DFT results

When the (110) surface of HfCoSi in F-43m (8.2 Å film) is calculated with r2SCAN+rVV10, the WF is 3.8 eV.
When a MoWSi4(010) slab in #65 (11.8 Å film) is calculated with PBEsol, the calculated band gap is 0.0 eV.
We ran WC on Ni3Al4 in C2/m and found that its density of states within about 0.2 eV of the Fermi energy is 0.507 states/eV per atom.
When an AlMo2WN4(010) slab in #8 (4.6 Å film) is calculated with PBE, the surface energy σ is 1.2 J/m^2.
When PbCsBr2Cl in #123 is calculated with r2SCAN, the theoretical density is 4.430 g/cc, the ⟨dNN⟩ is 3.144 Å, the cell parameter a is 5.955 Å, the lattice constant c is 5.659 Å, the average distance from Br to its 2 nearest neighbors is 2.978 Å and the average distance from Cl to its 2 nearest neighbors is 2.829 Å.
We ran optB88-vdW on HfGeZrTiO8 in #6 (remark: doubtful: it includes the strain energy of another functional's geometry) and found that its excess enthalpy over a mechanical mixture of P2/m Hf2ZrTiO8 and P2/m Ge2ZrTiO8 is 8.759 meV/atom.
When the (0001) surface of ilmenite CdSnO3 in R-3 (14.8 Å film) is calculated with LDA, the ⟨dNN⟩ is 2.068 Å, the z_max − z_min of the slab's atomic positions is 12.78 Å and the minimum nearest-neighbour distance is 2.024 Å.
We ran PBEsol on wurtzite CuCl and found that its calculated band gap is 0.6 eV. Measurements on CuCl (F-43m) find a band gap of 3.4 eV (4 K).
When trigonal Te in P3221 is calculated with PBE+D3(BJ) (remark: doubtful: the k-mesh, or the interpolation on it, may be too coarse), the cell parameter a is 4.329 Å and the lattice constant c is 6.067 Å. When it is measured, a = 4.457, c = 5.929 Å (trigonal, 300 K).
We ran PBE on a neutral Ga monovacancy (V_Ga) (site 3 of 3) in Al2Ga3InN6 in #8 (36-atom cell) and found that its net magnetic moment of the simulation cell (spin only) is 3 μ_B and its maximum local spin moment is 0.455 μ_B.
When In2Ga2P3As in Amm2 is calculated with LDA, the average volume per atom is 23 Å3/atom.
When a B-on-Si substitution (B_Si) (site 3 of 4) in GeSi2 in #12 (1 in 16) is calculated with GFN1-xTB (tight binding), the calculated electronic gap between occupied and empty levels is 0.000 eV.
We ran LDA on a P-on-O substitution (P_O) in RuO2 in #136 (1 in 16) and found that its density of states within about 0.4 eV of the Fermi energy is 0.660 states/eV per atom.
We ran PET-OMat-S (machine-learned potential) on CoAuInBi in Pmn21 (remark: doubtful: it relaxed to a cell whose proportions differ from the given one's by over 8%; without LO-TO splitting) and found that its maximum zone-center phonon frequency (no LO-TO splitting) is 189 1/cm.
When α-KH2N is calculated with PBE, the formation energy from the elements is -0.4 eV per atom. Measurements on it find a formation enthalpy of -118 kJ/mol (298 K).
We ran PBEsol on a bronze-phase TiO2(001) slab (12.5 Å film) and found that its IP is 7.0 eV. When TiO2 (P42/mnm) is measured, the ionisation energy is 7.57 eV (single crystal, (001) face, UPS work function plus XPS valence-band edge).